Computed values

Q: What does rev-vdW-DF2 give for a sheet of WSeTe (+2% biaxial strain in its plane) (remark: doubtful)?
A: The ionization potential is 5.4 eV.

Q: What does PBEsol give for CaZnO2 (R-3m)?
A: The mean electron effective mass is 0.31 electron masses.

Task: estimate the PBEsol result for YPdSb (F-43m) (on the lattice of YNiSb).
Answer: bulk modulus 163 GPa

Q: What does PBE give for In3Al3As2Sb4 (Cm)?
A: The volume is 31 Å³ per atom.

Task: estimate the PBE result for Tl5RbCl5Br (Pmmm) ((001) in-plane biaxial strain of -1.6%).
Answer: hole mass (harmonic mean over directions) 0.493 m_e, energy relative to the unstrained cell 1.545 meV/atom and mean in-plane stress, positive in tension -0.439 GPa

Q: What does LDA give for WSSe (P-6m2) ((0001) in-plane biaxial strain of +1%)?
A: The hole mass (harmonic mean over directions) is 0.675 m_e.

Q: What does r2SCAN give for Cd3SSe2 (R3)?
A: The calculated band gap is 1.2 eV.

Q: What does HSE06@PBE give for GaAlN2 (P3m1) ((0001) in-plane biaxial strain of -1.6%)?
A: The calculated smallest direct gap is 3.989 eV.

Task: estimate the AM05 result for cubic CsGeCl3 (Pm-3m).
Answer: calculated smallest direct gap 0.771 eV

Task: estimate the PET-OMat-S (machine-learned potential) result for Ge3Si3N8 (P-6) (-1% uniaxial strain along [0001]).
Answer: energy relative to the unstrained cell 1.513 meV/atom and uniaxial stress, positive in tension -4.202 GPa

Q: What does PBE give for ZrTiPd2Sn2 (P-4m2) (at p = 4 GPa)?
A: The calculated band gap is 0.5 eV.

Task: estimate the PBE result for orthorhombic MgSiN2 (Pna21) (-2% uniaxial strain along [100]).
Answer: hole mass (harmonic mean over directions) 1.450 m_e, energy relative to the unstrained cell 3.345 meV/atom and uniaxial stress, positive in tension -4.748 GPa

Q: What does PBE give for zinc-blende GaSb (F-43m)?
A: The volume is 30 Å³ per atom.

Task: estimate the WC result for PtCu4 (R-3m).
Answer: volume 12 Å³ per atom

Q: What does rev-vdW-DF2 give for TaW2MoS8 (Pmm2) (uniaxial [100] strain of -1%)?
A: The volume is 18 Å³ per atom.

Q: What does HSE06@PBE give for HfZrF8 (P2)?
A: The calculated band gap is 8.5 eV.

Task: estimate the r2SCAN result for rutile TiO2 (P42/mnm).
Answer: volume 10 Å³ per atom
Measurements on it find a volume of 10.41 Å³/atom (diffraction).

Q: What does LDA give for Pb3S2Se (P-3m1)?
A: The shear modulus (Hill average) is 34.56 GPa, the Young's modulus (Hill average) is 87.53 GPa, the elastic constant C11 is 107.0 GPa, the elastic constant C12 is 31.66 GPa and the elastic constant C13 is 49.00 GPa.

Q: What does PBE+U give for KNiSi2O6 (C2/c)?
A: The formation energy is -2.5 eV per atom.

Q: What does LDA give for TiTaSeTe3 (P3m1) (remark: doubtful: it includes the strain energy of another functional's geometry)?
A: The formation energy is -0.6 eV per atom.

Q: What does PBE give for BaCa2PAs (P4mm) ((100) in-plane biaxial strain of +1.6%)?
A: The lattice constant c is 7.346 Å, the density is 2.858 g/cm³, the mean distance to the nearest neighbour is 2.891 Å, the shortest distance from P to its first shell of neighbours is 2.761 Å, the longest distance from P to its first shell of neighbours is 3.071 Å and the strain normal to the (100) plane is -0.903 %.

Q: What does optB88-vdW give for In4Te3 (R-3m)?
A: The density of states within about 0.2 eV of the Fermi level is 0.524 states/eV per atom.

Task: estimate the PBE result for Nb2AsP (Cm) (ε = -4.5% along [100], all other strain components zero).
Answer: density of states within about 0.4 eV of the Fermi level 0.257 states/eV per atom

Task: estimate the PBEsol result for Ga3Al3P5As (P3m1) (-0.5% biaxial strain in the (0001) plane).
Answer: volume 21 Å³ per atom

Q: What does rev-vdW-DF2 give for SnSiS2Se2 (P2/m) (remark: without LO-TO splitting)?
A: The highest zone-center phonon frequency is 413 cm⁻¹.

Task: estimate the PET-OMat-S (machine-learned potential) result for Nb2VN3 (C2/m) (+3% biaxial strain in the (001) plane, other dimensions held).
Answer: energy relative to the unstrained cell 37.83 meV/atom and mean in-plane stress, positive in tension 18.36 GPa

Task: estimate the r2SCAN result for GdRh3B (Pm-3m).
Answer: density of states within about 0.2 eV of the Fermi level 0.478 states/eV per atom, spin polarisation near the Fermi level 14.61 % and largest spin moment on one atom 6.833 μB

Task: estimate the PBEsol result for V2TaNbSe8 (C2/m).
Answer: volume 20 Å³ per atom

Q: What does PET-OMAD-S (machine-learned potential) give for Cs2PdCl6 (Fm-3m)?
A: The lowest optical phonon at the zone centre (negative if imaginary) is 49.06 cm⁻¹.

Q: What does PBE give for WTi2SnS8 (C2/m) (uniaxial [001] strain of +2%)?
A: The longest distance from Ti to its first shell of neighbours is 2.453 Å and the mean transverse strain is -0.384 %.

Task: estimate the LDA result for ScBN2 (Pmn2_1).
Answer: formation energy -1.6 eV per atom

Q: What does r2SCAN+SOC give for an atomically thin sheet of Sn2SbPCl2?
A: The mean electron effective mass is 0.14 electron masses.